Q: What does DFT (LDA) give for rhombohedral tantalum niobium carbide (TaNbC₂) in R3̄m (+2.4% biaxial strain parallel to (0001))?
A: The DOS within ~0.2 eV of EF is 0.364 states/eV per atom and the Fermi-surface average of vF is 7.011 10⁵ m/s.

Task: estimate the DFT-PBEsol result for hexagonal tantalum lead selenide (TaPbSe₂) in P6̄m2 (under 2 GPa pressure).
Answer: basal-plane ρλ 13.57 10⁻¹⁶ Ω m² and ρλ product along [001] 54.44 10⁻¹⁶ Ω m²

Q: What does LAK give for triclinic copper manganese oxide (CuMnO₂) in P1̄ (under 5 GPa pressure)?
A: The mh* (harmonic average over directions) is 2.277 m_0 and the largest single-site spin moment (m_max) is 3.654 Bohr magnetons.
In experiments on CuMnO2 (triclinic low-temperature crednerite (C-1 setting), P-1) at ambient pressure, the ordered moment is 3.03 μB (for Mn, 4 K, neutron powder diffraction).

Q: What does WC give for orthorhombic In₃GaTe₂Se₂ in F222?
A: The V/N is 28 Å^3/atom.

Q: What does DFT (LDA) give for rocksalt zirconium nitride?
A: The V/N is 11 Å^3/atom.
Measurements on ZrN (Fm-3m) find a volume of 11.99 Å³/atom (diffraction).

Q: What does DFT-PBE give for monoclinic MgCd₂SeTe₂ in Cm (+3% strain along the [010] axis, no transverse cell relaxation)?
A: The energy difference ΔE with respect to the unstrained lattice is 5.421 meV/atom and the σ_uniaxial (tensile > 0) is 1.684 GPa.

Q: What does DFT-PBEsol give for monoclinic tantalum niobium oxide (TaNbO₅) in Pm (+3% biaxial strain parallel to (001))?
A: The ⟨σ∥⟩ (tension positive) is 13.21 GPa.

Q: What does DFT (LDA) give for rhombohedral indium bismuth telluride (In₂Bi₂Te₃) in R3̄m?
A: The heat of formation is -0.2 eV per atom.

Task: estimate the DFT-PBE result for tetragonal BST50 in P4/mmm (-1.2% biaxial strain parallel to (100)).
Answer: energy difference ΔE with respect to the unstrained lattice 4.059 meV/atom and ⟨σ∥⟩ (tension positive) -4.112 GPa

Q: What does hybrid DFT (HSE06) give for trigonal indium gallium sulfide (InGa₃S₄) in P3m1?
A: The calculated lowest direct bandgap is 2.245 eV.

Q: What does LAK give for TiPtS4 in P2/m (remark: doubtful: it includes the strain energy of another functional's geometry)?
A: The heat of formation is -0.9 eV per atom.

Q: What does DFT (r2SCAN) give for 3C-SiC in F-43m (-3% uniaxial strain along [110])?
A: The V/N is 10 Å^3/atom.
When unstrained SiC (F-43m) is measured, the volume is 10.35 Å³/atom (diffraction).

Task: estimate the HSE06@PBE result for HfO2 in P42/nmc.
Answer: calculated band gap Eg 6.4 eV
Measurements on HfO2 (phase not stated) find a band gap of 6.0 eV (gate dielectric).

Task: estimate the DFT-PBEsol result for trigonal indium gallium nitride (InGa₃N₄) in P3m1.
Answer: cell length a 3.263 angstrom, cell parameter along the c axis 10.71 angstrom, crystal density 6.392 g/cm³, average nearest-neighbor distance ⟨dNN⟩ 1.963 angstrom, smallest first-neighbour distance of indium 2.075 angstrom and longest In bond length in the first coordination shell 2.164 angstrom

Task: estimate the PET-OMat-S (machine-learned potential) result for orthorhombic tungsten molybdenum silicide (WMo₂Si₆) in C222 (-1% biaxial strain parallel to (010)).
Answer: energy difference ΔE with respect to the unstrained lattice 4.011 meV/atom and ⟨σ∥⟩ (tension positive) -4.756 GPa

Q: What does MS2 give for CuAgI2 in P-4m2?
A: The V/N is 31 Å^3/atom.